NaHSeO4 (P21/c): calculated and measured properties

### Volume
| source | value | notes |
|---|---|---|
| DFT-PBE | 13.89 Å³/atom | calculated |
| MACE-MPA-0 (machine-learned potential) | 14.02 Å³/atom | calculated |
| MACE-MPA-0+D3(BJ) (machine-learned potential) | 13.25 Å³/atom | calculated |
| SevenNet-0+D3(BJ) (machine-learned potential) | 13.04 Å³/atom | calculated |
| DFT (r2SCAN) | 12.8 Å³/atom | calculated |
| expt. | 13.01 Å³/atom | diffraction |